Simulation summary

With EAM (force field), we obtain for Pt₅Pd₃ [I4/mmm, no. 139] a mean atomic volume of 14.8 Å³ per atom.
Calculations on TiZrBa₂O₆ [Fm3̄m, no. 225] with BLYP yield a mean atomic volume of 14.5 Å³ per atom.
Calculations on GeSiN₂O [Cc, no. 9] with DFT-PBEsol yield a mean atomic volume of 13.0 Å³ per atom.
With SevenNet-l3i5+D3(BJ) (machine-learned potential), we obtain for MoSSe [Cm, no. 8] a mean atomic volume of 18.7 Å³ per atom.
With PBE+D3, we obtain for Mg4ZnO5 [Immm] a mean atomic volume of 9.5 Å³ per atom.
Calculations on ZrAgSi2 [P4/nmm] with PET-OMAD-S (machine-learned potential) yield a mean atomic volume of 16.5 Å³ per atom.
Calculations on Co₂SeS [P6̄m2, no. 187] with PET-OMat-S (machine-learned potential) yield a mean atomic volume of 13.7 Å³ per atom.
With SCAN, we obtain for fluorite-type dibismuth tetroxide a mean atomic volume of 13.5 Å³ per atom. In the lab, BiO2 (P21/m) shows a volume of 23.80 Å³/atom (298 K, diffraction).